Li₂AgP (P6₃/mmc), at 4.5 GPa; PBE; density of states within about 0.2 eV of the Fermi level: 0.074 states/eV per atom
Cu₂AuGa (Fm-3m); PET-OMat-S (machine-learned potential); energy of formation: -0.08 eV/atom
α-Ti, +1.5% uniaxial strain along [0001]; PET-OMAD-S (machine-learned potential); volume: 16.8 Å³/atom; vs observed: unstrained Ti (P63/mmc): volume = 17.64 Å³/atom (diffraction)
KInP₂S₇ (C2), +1.5% biaxial strain in the (010) plane; r2SCAN; longest distance from P to its first shell of neighbours: 2.159 Å; strain normal to the (010) plane: -0.659 %
TaZrS4 (P2/m); PBE+D3(BJ); density of states within about 0.2 eV of the Fermi level: 0.344 states/eV per atom
Ti8C5 (R-3m), +1% biaxial strain in the (0001) plane; PET-OMAD-S (machine-learned potential); energy relative to the unstrained cell: 2.431 meV/atom; mean in-plane stress, positive in tension: 3.205 GPa
HfWO5 (Amm2); PBE; density: 7.270 g/cm³; mean distance to the nearest neighbour: 1.919 Å; lattice constant a: 3.864 Å; lattice constant b: 3.861 Å; lattice constant c: 13.54 Å; mean distance from the Hf site to its 5 nearest neighbours: 2.052 Å
LiPdMnF₆ (P4₂nm); PBE+U; volume: 12.5 Å³/atom
Sb₂S₃ (C2/m), -1.5% uniaxial strain along [100]; revPBE+D3(BJ); volume: 22.3 Å³/atom; vs observed: unstrained Sb2S3 (Pnma): volume = 24.38 Å³/atom (293 K, diffraction)
MnSn₂ (I4/mcm), -2.25% biaxial strain in the (100) plane, other dimensions held; WC; net moment: 0.64 μB/atom
Fe₉NiPtPd (Pm); PET-OMat-S (machine-learned potential); energy of formation: 0.01 eV/atom
LaBiAl₂O₆ (I-42m); WC (remark: doubtful: it includes the strain energy of another functional's geometry); energy of formation: -2.95 eV/atom
akimotoite (MgSiO₃); PBE+D3(BJ) (remark: doubtful: it includes the strain energy of another functional's geometry); energy relative to the P21/c structure: 58.60 meV/atom
NbTa₃O₈ (Immm), on the lattice of NbV3O8; PBE; density of states within about 0.4 eV of the Fermi level: 0.457 states/eV per atom
Pb2ZrTiO6 (Pmm2), -1% biaxial strain in the (001) plane; LDA+U; theoretical smallest direct gap: 2.679 eV
NaBiCl4, sheet; PBEsol; theoretical band gap: 2.76 eV
CSi₇ (Pm); PET-OMat-S (machine-learned potential); bulk modulus: 99 GPa
21R-SiC; LDA; theoretical smallest direct gap: 2.907 eV; vs observed: SiC (cubic, F-43m): smallest direct gap = 6.0 eV (300 K)
PtBi₄ (P4/nbm); r2SCAN (remark: doubtful: it includes the strain energy of another functional's geometry); energy of formation: -0.07 eV/atom
CoPtPd₂Si₄ (Pm); WC; density of states within about 0.2 eV of the Fermi level: 0.267 states/eV per atom
Mn₃Ru₃AsP₂ (P-62m); PBE; net moment: 1.25 μB/atom
HoAuSn (F-43m), +3% biaxial strain in the (001) plane, other dimensions held; PBEsol; mean distance to the nearest neighbour: 2.946 Å; shortest distance from Sn to its first shell of neighbours: 2.946 Å; longest distance from Sn to its first shell of neighbours: 2.946 Å
Zr₂S₃Se, sheet, -0.8% biaxial strain in its plane; GFN1-xTB (tight binding); energy relative to the unstrained cell: 1.499 meV/atom; mean in-plane stress, positive in tension: -0.792 N/m
Sn₄C₃Ge (P-43m); r2SCAN; volume: 18.9 Å³/atom
Mg2GeSnO6 (Cc), +1.5% biaxial strain in the (100) plane; PBE; energy relative to the unstrained cell: 2.189 meV/atom; mean in-plane stress, positive in tension: 1.980 GPa
cubic BaCl₂ (Fm-3m), -0.75% uniaxial strain along [001]; HSE06@PBE; theoretical smallest direct gap: 6.871 eV
SnGeSe₂ (R-3m), +1.2% uniaxial strain along [11-20]; r2SCAN; energy relative to the unstrained cell: 0.834 meV/atom; uniaxial stress, positive in tension: 0.903 GPa
Sn₄SiGe₃ (P3m1), +1.5% biaxial strain in the (0001) plane; PBE; energy relative to the unstrained cell: 4.194 meV/atom; mean in-plane stress, positive in tension: 1.540 GPa
Bi2S3 (R-3m); PET-OMAD-S+D3(BJ) (machine-learned potential); lowest optical phonon at the zone centre (negative if imaginary): 45.64 cm⁻¹
Sb2SeTe2, sheet; HSE06@PBE; theoretical smallest direct gap: 1.254 eV
AlBAs₂ (R3m), +3% uniaxial strain along [0001], other dimensions held; PET-OMAD-S (machine-learned potential); lowest optical phonon at the zone centre (negative if imaginary): 88.54 cm⁻¹
PbRuO₃ (R3m); PBEsol (remark: not the ground state); density of states within about 0.2 eV of the Fermi level: 0.577 states/eV per atom; spin polarisation near the Fermi level: -7.70 %; largest spin moment on one atom: 0.967 μB